Within PBEsol, BrIn₃O₄ (space group P4/mmm) (pressure: 4 GPa) is found to have a mean atomic volume of 14.9 Å³ per atom.
alpha-tungsten monoboride ((001)-plane biaxial strain: +1.6%) was studied in PBEsol, where its mean atomic volume equals 10.5 Å³ per atom. When unstrained WB (I41/amd) is measured, the volume is 10.27 Å³/atom (diffraction).
Within AM05, Cr₂SbTe (space group P6̄m2) ((0001)-plane biaxial strain: -1.2%) is found to have a mean atomic volume of 19.5 Å³ per atom.
Within SevenNet-l3i5 (machine-learned potential), Cd₂CuO₆Tl₂ (space group I4/mmm) is found to have a mean atomic volume of 14.1 Å³ per atom.
Sb₂Se₂Te (space group R3̄m) was studied in PET-OMat-S+D3(BJ) (machine-learned potential), where its mean atomic volume equals 28.2 Å³ per atom. As measured, Sb2Se2Te (R3m) has a volume of 28.79 Å³/atom (diffraction).
CdSSeZn (space group P3m1) was studied in SevenNet-0 (machine-learned potential), where its mean atomic volume equals 24.9 Å³ per atom.
C₃HfMoTa (space group P3̄m1) was studied in r²SCAN, where its mean atomic volume equals 11.3 Å³ per atom.
Within PET-MAD-S 1.6 (machine-learned potential), WMoO6 (space group Cmmm) is found to have a mean atomic volume of 14.9 Å³ per atom.